DFT results

When orthorhombic BiMg₂O₂(PO₄) [Cmcm, #63] is calculated with r2SCAN meta-GGA, the per-atom electron population of the occupied Bi(6s) states is 1.7, the occupied Bi 6s band center relative to the valence band maximum is -7.75 eV, the per-atom electron population of the occupied Bi(6p) states is 1.4, the occupied Bi 6p band center relative to the valence band maximum is -2.80 eV, the per-atom electron population of the occupied P(3p) states is 1.0 and the occupied P 3p band center relative to the valence band maximum is -5.06 eV.

When orthorhombic Ca₂PdSi₃ [Fmmm, #69] is calculated with r2SCAN meta-GGA, the mean atomic volume is 20.8 Å³ per atom.

We ran r2SCAN meta-GGA on tetragonal ordered LaPt₂Ge₁.₅Si₀.₅ [P4̄m2, #115] and found that its calculated bandgap energy is 0.00 eV.

We ran HSE06 hybrid DFT on RaLa2F8 [C2/m] and found that its calculated bandgap energy is 9.03 eV.

When WSF4 [Pca21] is calculated with r2SCAN+U+rVV10, the mean atomic volume is 17.3 Å³ per atom. In the lab, it shows a volume of 18.40 Å³/atom (diffraction).

We ran r2SCAN meta-GGA on CaHf2N3 [P63/mmc] and found that its wavelength of the reflectance dip is 510 nm and its R at the reflectance dip is 6 %.

When cubic Ac₂ScGaO₆ [Fm3̄m, #225] is calculated with r2SCAN meta-GGA, the mean atomic volume is 13.0 Å³ per atom.

We ran r2SCAN+rVV10 on monoclinic Tl₃YNp₂Se₆ [C2/m, #12] and found that its average QTAIM charge of Tl is 0.56 e, its average QTAIM charge of Y is 1.94 e, its average QTAIM charge of Np is 1.78 e and its average QTAIM charge of Se is -1.20 e.

We ran r2SCAN meta-GGA on tetragonal TaFe₂Rh [P4/mmm, #123] and found that its average QTAIM charge of Ta is 1.20 e, its average QTAIM charge of Fe is -0.04 e and its average QTAIM charge of Rh is -1.12 e.

We ran r2SCAN meta-GGA on tetragonal Y₂CoIn₈ [P4/mmm, #123] and found that its shear modulus G is 35.6 GPa, its E-modulus is 90.3 GPa, its ν is 0.27, its D_calc is 7.61 g/cm³, its bulk modulus (K) is 65.4 GPa and its A^U is 0.09.

We ran r2SCAN meta-GGA on tetragonal NaPdH₂ [P4/mmm, #123] and found that its ε2^inter(0.5 eV) is 0.00, its ε2^inter(0.75 eV) is 0.01, its ε2^inter(1 eV) is 1.7, its ε2^inter(1.25 eV) is 3.2, its ε2^inter(1.5 eV) is 3.5 and its ε2^inter(2 eV) is 7.6.

We ran r2SCAN+rVV10 on C4H8Cd3N6O10S2 [P21/c] and found that its ΔHf is -0.78 eV atom⁻¹.